Simulation summary

crystal & space group & system & measured & theory & remark & result \\
\hline
GaSb3STe2Se3 & Cm, No. 8 & - & - & MACE-MPA-0 (machine-learned potential) & doubtful: it includes the strain energy of another functional's geometry & energy of formation -0.18 eV/atom \\
InGaSSe & - & sheet, -1.5% biaxial strain in its plane & - & PBE & - & calculated smallest direct gap 1.530 eV \\
Mo3WTe8 & P-6m2, No. 187 & - & - & rev-vdW-DF2 & - & energy of formation -0.21 eV/atom \\
WPI & - & 2D sheet, -1.5% biaxial strain in its plane & - & PBE & without LO-TO splitting & top optical phonon 303 cm-1 \\
wurtzite HgSe & - & - & HgSe (F-43m): volume = 27.98 Å³/atom (diffraction) & CHGNet 0.3.0 (machine-learned potential) & - & volume 30.8 Å³/atom \\
NiSr2TeO6 & I4/m, No. 87 & +1% uniaxial strain along [001], other dimensions held & - & r2SCAN & not the ground state & largest spin moment on one atom 1.669 μB \\
wurtzite ZnTe & P63mc & - & ZnTe (zincblende, F-43m): static permittivity = 10.4 & PBEsol & doubtful & static permittivity 11.0 \\
SnSi3O8 & P3, No. 143 & +1.5% biaxial strain in the (0001) plane & - & PBEsol & - & volume 18.1 Å³/atom \\
SrPbAl4Te8 & P422 & - & - & PET-MAD-S 1.6 (machine-learned potential) & without LO-TO splitting & top optical phonon 362 cm-1 \\
W2MoSe6 & - & sheet, on the lattice of W2MoS6 & - & PBE & doubtful: the result may have an error that comes from the set-up or the analysis & calculated smallest direct gap 1.746 eV \\
BaHfO2F2 & R3m & - & - & SevenNet-0 (machine-learned potential) & - & shear modulus (Hill average) 27.21 GPa; Young's modulus (Hill average) 75.77 GPa; elastic constant C11 137.3 GPa; elastic constant C12 120.1 GPa; elastic constant C13 88.15 GPa; elastic constant C33 186.8 GPa \\
Ta6CP5 & P2/m, No. 10 & - & - & PBEsol & - & density of states within about 0.4 eV of the Fermi level 0.536 states/eV per atom \\
NbMo3S8 & Imm2 & +1.6% biaxial strain in the (010) plane & - & GFN1-xTB (tight binding) & - & density of states within about 0.4 eV of the Fermi level 0.323 states/eV per atom; energy relative to the unstrained cell 5.021 meV/atom; mean in-plane stress, positive in tension 2.634 GPa \\
SnSi3C2Ge2 & Cm, No. 8 & - & - & PBEsol & - & energy of formation 0.30 eV/atom \\
Hf2Ta2CN3 & P-6m2, No. 187 & - & - & PET-OMAD-S (machine-learned potential) & - & shear modulus (Hill average) 154.5 GPa; Young's modulus (Hill average) 392.0 GPa; elastic constant C11 447.2 GPa; elastic constant C12 149.0 GPa; elastic constant C13 219.8 GPa; elastic constant C33 484.2 GPa \\
GeSi15 & Amm2, No. 38 & - & - & GFN1-xTB (tight binding) & - & hole mass (harmonic mean over directions) 0.290 m_e \\